Computed values

Task: estimate the PBEsol result for CaCdF4 (P4/mmm) (1 + 1 superlattice).
Answer: calculated energy band gap 4.14 eV

When Bi2O2Se (I4/mmm) is measured, the formation enthalpy is -438 kJ/mol (give or take 0.035, at 298 K, from decomposition pressures).
Q: What does SCAN give for bismuth oxyselenide (I4/mmm) (remark: doubtful: it includes the strain energy of another functional's geometry)?
A: The formation energy is -0.93 eV per atom.

In the lab, PtGe (Pnma) shows a = 5.75, b = 3.72, c = 6.11 Å (powder, X-ray diffraction, on the paper's own axes).
Task: estimate the r2SCAN result for MnP-type PtGe (Pnma).
Answer: density ρ 13.53 g/cm3, mean nearest-neighbour (NN) spacing 2.484 Å, cell parameter a 5.783 Å, cell length b 3.702 Å, cell length c 6.136 Å and average distance between Ge and its 8 nearest neighbours 2.703 Å

Task: estimate the PET-MAD-S 1.6 (machine-learned potential) result for WVGeSi₃ (Amm2).
Answer: atomic volume 13.4 Å^3/atom

Task: estimate the PBEsol result for SrCuIn2Sn (I4mm).
Answer: mean density of states in a window of roughly ±0.2 eV centred on E_F 0.265 states/eV per atom, Voigt–Reuss–Hill shear modulus 27.62 GPa, Hill-averaged Young's modulus 70.85 GPa, elastic constant C11 78.96 GPa, elastic constant C12 38.42 GPa and elastic constant C13 40.41 GPa

Task: estimate the r2SCAN+rVV10 result for NbRu (Pmmn).
Answer: mean density of states in a window of roughly ±0.4 eV centred on E_F 1.151 states/eV per atom

Task: estimate the r2SCAN+SOC result for FeIr₂Mg₃ (P4/mmm) (remark: not the ground state).
Answer: mean density of states in a window of roughly ±0.2 eV centred on E_F 0.357 states/eV per atom, highest spin moment of any atom 3.083 μB and maximum on-site orbital magnetic moment (absolute value) 0.073 μB

Task: estimate the PET-MAD-S 1.6 (machine-learned potential) result for CsK₂Bi (Immm).
Answer: atomic volume 41.6 Å^3/atom

Q: What does vdW-DF-C09 give for In₄SnO₈ (C2/m) (remark: doubtful: it includes the strain energy of another functional's geometry)?
A: The formation energy is -1.61 eV per atom.

Task: estimate the PBEsol result for Ba₂Sr₂As₂O (I4/mmm).
Answer: elastic constant C13 22.99 GPa, elastic constant C33 86.73 GPa, elastic constant C44 22.03 GPa, VRH Poisson's ratio 0.241, polycrystalline longitudinal sound velocity 4.144 km/s and v_t (polycrystal) 2.421 km/s

Task: estimate the PBEsol result for Mo₂AlSb₃ (P-4m2) (at the lattice parameters of Nb₂AlSb₃).
Answer: mean density of states in a window of roughly ±0.2 eV centred on E_F 0.851 states/eV per atom, direction-averaged Drude plasma frequency 2.728 eV, intraband plasma energy for polarisation parallel to the basal plane 2.965 eV, ω_p ∥ c 2.175 eV, directionally averaged resistivity–mean free path product 19.28 10⁻¹⁶ Ω m² and ρλ perpendicular to the c-axis 15.63 10⁻¹⁶ Ω m²

Q: What does LDA give for Ir₃CuAl₄ (P4/mmm) (at the lattice parameters of Co₃CuAl₄)?
A: The mean density of states in a window of roughly ±0.2 eV centred on E_F is 0.195 states/eV per atom.

Q: What does PBEsol give for Sr₂Hf₃S₈ (C2/m)?
A: The θ_D from elastic constants is 230.0 K.

Task: estimate the PBEsol result for In₄AuSb₂As₃ (Imm2).
Answer: mean density of states in a window of roughly ±0.4 eV centred on E_F 0.405 states/eV per atom, Voigt–Reuss–Hill shear modulus 7.36 GPa, Hill-averaged Young's modulus 21.11 GPa, highest zone-center phonon frequency of the computed cell 221.6 cm^-1, mixing energy relative to In₄AuSb₅ and In₄AuAs₅ in the Imm2 structure 1.944 meV/atom and VRH Poisson's ratio 0.433

Task: estimate the PBEsol+DMFT result for Fe2CoPt6Ni3 (C2/m).
Answer: calculated energy band gap 0.00 eV

Q: What does MACE-MPA-0+D3(BJ) (machine-learned potential) give for SrCaNI (P-3m1)?
A: The formation energy is -1.40 eV per atom.

Task: estimate the vdW-DF3-opt1 result for CsBeAs (P-6m2).
Answer: softest optical mode frequency at q = 0 (negative if unstable) 71.73 cm^-1

Q: What does TASK give for SnPb4Se2Te3 (R3m)?
A: The directionally averaged hole effective mass (harmonic mean) is 0.172 m_0.

Q: What does PBEsol give for SrMgAu₂Si₂ (P-3m1)?
A: The ρλ perpendicular to the c-axis is 15.55 10⁻¹⁶ Ω m², the bulk resistivity × MFP, c direction is 17.85 10⁻¹⁶ Ω m², the VRH Poisson's ratio is 0.283, the polycrystalline longitudinal sound velocity is 4.145 km/s, the v_t (polycrystal) is 2.280 km/s and the θ_D from elastic constants is 279.6 K.

Task: estimate the PBEsol result for lithium hexafluorogermanate (P-31m) (remark: doubtful: two programs disagree under PBEsol).
Answer: average lattice thermal conductivity at 300 K 3.033 W/(m·K), lattice thermal conductivity perpendicular to the c axis at 300 K 2.688 W/(m·K) and average lattice thermal conductivity of the isotopically pure crystal at 300 K 3.046 W/(m·K)

Task: estimate the SevenNet-0 (machine-learned potential) result for indium arsenate (I4₁/amd).
Answer: K_0 127 GPa

As measured, BN (R3m) has a highest zone-centre phonon of 1366 cm⁻¹ (rhombohedral, ABC stacking, powder, Raman spectroscopy).
Task: estimate the r2SCAN+rVV10 result for r-BN (R3m) (remark: without LO-TO splitting).
Answer: ω_max(Γ) 1364 cm^-1

Q: What does PET-OMat-S (machine-learned potential) give for Ag₉Cu (P4/mmm)?
A: The atomic volume is 17.2 Å^3/atom.

Q: What does LDA give for Sr2PdLiN (P4/mmm)?
A: The mean density of states in a window of roughly ±0.2 eV centred on E_F is 0.150 states/eV per atom.

Task: estimate the MS-B86bl result for Ga₄AlP₂BiSb₂ (Cm).
Answer: atomic volume 26.0 Å^3/atom

Q: What does PBEsol+SOC give for Co5Pd (P-3m1) (at 10 GPa)?
A: The mean density of states in a window of roughly ±0.2 eV centred on E_F is 1.096 states/eV per atom, the highest spin moment of any atom is 1.709 μB and the maximum on-site orbital magnetic moment (absolute value) is 0.082 μB.

Task: estimate the r2SCAN+rVV10 result for TiSnS₄ (P3m1) ((0001) in-plane biaxial strain of -2%).
Answer: strain-induced change in total energy 9.725 meV/atom and average in-plane stress (tensile positive) -3.757 GPa

Task: estimate the r2SCAN+rVV10 result for Ca₂Co₃Au (R-3m) ((10-10) in-plane biaxial strain of -1%).
Answer: magnetic moment per atom 0.65 μB per atom

Task: estimate the GLLB-SC result for MgZn₂SSe₂ (I-4m2).
Answer: calculated energy band gap 3.42 eV

Q: What does PET-OMat-S (machine-learned potential) give for NaAgZnS₂ (P3m1) (remark: doubtful: the cell is unstable against strain in DFT)?
A: The K_0 is 31 GPa.

Q: What does HSE06 give for In₅Al₂P₄As₃ (R3m) ((0001) in-plane biaxial strain of +2.4%) (remark: without LO-TO splitting)?
A: The ω_max(Γ) is 435 cm^-1.

Q: What does r2SCAN give for AgGa2AsTe2 (I-4m2)?
A: The mean nearest-neighbour (NN) spacing is 2.588 Å, the cell parameter a is 4.195 Å, the cell length c is 19.00 Å and the mean distance between the gallium site and the 4 closest atoms is 2.567 Å.